Calculated properties

Crystal & Symmetry & Case & Functional & Remark & Result & experimental value \\
\hline
kalininite (zinc thiochromite) & - & - & DFT (PBE) & - & shear modulus of a randomly oriented polycrystal 40.0 GPa; Young's modulus (isotropic average) 104 GPa; Poisson's ratio (polycrystalline average) 0.300; elastic stiffness coefficient c11 132 GPa; elastic stiffness coefficient c12 64.5 GPa; elastic stiffness coefficient c13 64.5 GPa & - \\
zinc blende gallium arsenide & F-43m, No. 216 & - & DFT (PBEsol) & - & cell length a 5.658 angstrom & a = 5.65 Å (zincblende, 298 K) \\
cubic europium & Im-3m, No. 229 & - & B3LYP & - & Debye temperature θD 113 K & Eu (phase not stated): Debye temperature 118 K (from elastic constants, at 0 K) \\
skutterudite CeRu4Sb12 & - & - & DFT (PBEsol) & - & theoretical band gap 0.18 eV & optical gap 0.05 eV (filled skutterudite, zero gap from resistivity, optical) \\
rutile GeO2 & P42/mnm & - & rev-vdW-DF2, Reuss's bound, as under hydrostatic pressure & - & bulk elastic modulus 211 GPa & bulk modulus 259 GPa (tetragonal) \\
crocoite (lead chromate) & - & - & DFT (PBE) & - & elastic stiffness coefficient c33 45.2 GPa; elastic stiffness coefficient c44 21.9 GPa; elastic stiffness coefficient c66 15.8 GPa & - \\
hexagonal bismuth tellurochloride & P63mc, No. 186 & - & BLYP & it relaxed far from the starting structure & theoretical band gap 1.59 eV & band gap 0.7 eV (polar hexagonal layered, optical spectroscopy) \\
kotoite-type nickel orthoborate & - & - & HSE06+D3 & D3 may have made this false & formation energy per atom -1.97 eV atom⁻¹ & - \\
CsCl-type FeTi & - & - & DFT (PBE) & - & bulk elastic modulus 194 GPa & - \\
cubic magnesium oxide & Fm-3m, No. 225 & - & LAK & without LO-TO splitting & highest phonon wavenumber at q = 0 (without LO–TO splitting) 402 cm⁻¹ & highest zone-centre phonon 401 cm⁻¹ (rocksalt, powder, IR absorption) \\
scheelite-type PWO & - & - & DFT (PBEsol) & - & bulk elastic modulus 75 GPa & bulk modulus 64 GPa (scheelite type, 298 K, K' fixed at 4) \\
rock-salt YbSe & Fm-3m & - & BEEF-vdW & - & theoretical band gap 0.00 eV & optical gap 1.5 eV (optical absorption) \\
rock-salt CaSe & Fm-3m & - & PBE0 & - & bulk elastic modulus 50 GPa & bulk modulus 52 GPa (298 K, isothermal) \\
spinel CdS4Tm2 & - & - & optB88-vdW & - & cell length a 11.142 angstrom & a = 11.085 Å (spinel) \\
B2 cesium iodide & - & - & B3LYP & without LO-TO splitting & highest phonon wavenumber at q = 0 (without LO–TO splitting) 40 cm⁻¹ & highest zone-centre phonon 63.71 cm⁻¹ (measured phonon dispersion) \\
cubic silver orthophosphate & P-43n, No. 218 & single point on the r2SCAN geometry & an optimally tuned hybrid with spin-orbit coupling & - & theoretical band gap 3.23 eV & - \\
2-MnP4 & P-1 & - & revPBE & - & formation energy per atom -0.34 eV atom⁻¹ & - \\
rhombohedral praseodymium aluminate & R-3c, No. 167 & - & DFT (PBE) & - & elastic stiffness coefficient c33 383 GPa; elastic stiffness coefficient c44 113 GPa; elastic stiffness coefficient c66 110 GPa & - \\
monoclinic europium phosphate & - & - & optB88-vdW & - & m_spin(Eu) 6.08 μB & - \\
triclinic O11Pb2Se2V2 & P-1, No. 2 & - & PBE+U & - & mean atomic volume 14.9 A^3/atom & volume 14.04 Å³/atom (293 K, diffraction) \\
wüstite (iron(II) oxide) & - & - & revPBE & in its own antiferromagnetic order & magnetization M 0.00 μB per atom & - \\
braunite (Mn7O12Si) & - & - & DFT (PBE) & - & shear modulus of a randomly oriented polycrystal 67.0 GPa; Young's modulus (isotropic average) 177 GPa; Poisson's ratio (polycrystalline average) 0.321; elastic stiffness coefficient c11 238 GPa; elastic stiffness coefficient c12 120 GPa; elastic stiffness coefficient c13 124 GPa & - \\
3C-SiC & F-43m & - & r2SCAN+rVV10 & - & bulk elastic modulus 229 GPa & bulk modulus 225 GPa (cubic) \\
IrO2 & P42/mnm & on the r2SCAN structure & RPA & - & cohesion energy 4.85 eV atom⁻¹ & cohesive energy 4.6736 eV per atom (tetragonal, 0 K) \\